DFT results

Task: estimate the GW (G0W0 from PBE) result for C4SiSn3 [#215].
Answer: computed smallest direct gap 2.280 eV

When CdZnSe2 (alloy, F-43m) at ambient pressure is measured, the band gap is 2.1 eV (experimental value quoted from Adachi's 2009 compilation).
Task: estimate the PBE0@PBE result for CdZnSe2 [P3m1] (at 2 GPa).
Answer: computed smallest direct gap 2.436 eV

Task: estimate the PBE result for a two-dimensional crystal of HfS4Se2Sn2 (biaxially strained in plane by -1.2%).
Answer: computed smallest direct gap 1.224 eV

Q: What does PBEsol give for GeN2OSi [#9]?
A: The computed smallest direct gap is 3.827 eV.

Task: estimate the HSE06 result for InGa2AlAs4 [Cm] (+1.5% uniaxial strain along [001], other dimensions held).
Answer: computed smallest direct gap 1.389 eV

Task: estimate the PBEsol result for HZO [#119].
Answer: computed smallest direct gap 4.253 eV

Q: What does HSE06 give for Al2GaN4Y [#111] (in the ScGaAl2N4 lattice)?
A: The computed smallest direct gap is 4.322 eV.

Q: What does vdW-DF2 give for C5Hf2Si3 [#160]?
A: The computed smallest direct gap is 1.441 eV.

Q: What does HSE06 give for AlInMgO4 [#160] (uniaxial strain ε = -1% along [1-100])?
A: The computed smallest direct gap is 4.522 eV.

Task: estimate the r²SCAN0 result for Ge3Si7 [#160] (pressure: 6 GPa).
Answer: computed smallest direct gap 2.645 eV

As measured, SrTiO3 (I4/mcm) has a band gap of 3.26 eV (perovskite, single crystal, 3 K, optical absorption).
Task: estimate the HSE06 result for tetragonal strontium titanate [#140].
Answer: computed smallest direct gap 3.379 eV

Task: estimate the HSE06@PBE result for Mo2S3Se [#164] (ε_biax = +2% in the (0001) plane).
Answer: computed smallest direct gap 1.955 eV

Q: What does HSE03 give for Hf2SnO6 [P-3m1]?
A: The computed smallest direct gap is 4.457 eV.

Q: What does HSEsol give for delafossite ScAgO2 [R-3m]?
A: The computed smallest direct gap is 4.018 eV.

Task: estimate the HSE06@PBE result for anti-Ruddlesden-Popper OP2Sr4 [#139].
Answer: computed smallest direct gap 2.120 eV

Measurements on PbTe (rocksalt, Fm-3m) find a smallest direct gap of 0.32 eV (300 K).
Task: estimate the r²SCAN result for lead telluride [#194].
Answer: computed smallest direct gap 0.419 eV